Computed values

- Al5GaP5N (Cm): PET-OMat-S (machine-learned potential) ΔHf -0.6 eV atom⁻¹
- Fe3Mn2 (Fmmm), -2.4% (001) biaxial strain: MACE-MPA-0 (machine-learned potential) elastic strain energy 11.53 meV atom⁻¹, mean in-plane normal stress in the tension-positive convention -7.477 GPa
- AlIn2BN4 (Pm): DFT-LDA me* 0.21 m_0
- zinc metastannate (ZnSnO3) (R3c): DFT (PBE) energy difference ΔE with respect to the R32 phase -19.64 meV atom⁻¹
- Cd3SSeTe (P3m1): SevenNet-0 (machine-learned potential) bulk modulus B0 41 GPa
- Zn2SeTe (R3m), +1% uniaxial strain along [0001]: DFT-LDA calculated lowest direct band-gap energy E_dir 0.438 eV; vs expt.: unstrained ZnSe0.5Te0.5 (alloy, F-43m): band gap 2.12 eV
- Cu2BaS2 (I4/mmm), +1% strain applied along the [100] axis: PET-MAD-S 1.6 (machine-learned potential) atomic volume 19 Å3/atom; vs expt.: unstrained Cu2BaS2 (Pnma): volume 19.67 Å³/atom (diffraction)
- SnK2CSiO7 (P2_1/m): SevenNet-0 (machine-learned potential) ΔHf -2.0 eV atom⁻¹
- Sn5MgO6 (P4mm): rev-vdW-DF2 me* 0.40 m_0
- TaVO5 (Pm): GW (G0W0@PBE) calculated lowest direct band-gap energy E_dir 2.409 eV
- Zn6SSe5 (Cm): Stillinger-Weber (force field) min. optical phonon freq. at Γ (imag. as negative) 67.06 cm^-1
- weberite-type TaY3O7 (C222_1), [010], [001] shear strain component = +3.38%: hybrid DFT (HSE06) calculated VBM–CBM gap 5.1 eV
- SnCaRb2IBr5 (Pmmm): optB86b-vdW calculated lowest direct band-gap energy E_dir 1.107 eV
- ZrC (P63/mmc), at 10 GPa: DFT (r2SCAN) volumetric change -3.991 %
- InAl5N4As2 (Cm): PET-OMat-S (machine-learned potential) Debye temperature from elastic constants 439.0 K
- Na3Sb (P63/mmc), on the lattice of Na3As: MS2 calculated lowest direct band-gap energy E_dir 1.325 eV; vs expt.: unstrained Na3Sb (α, P63/mmc): band gap 1.1 eV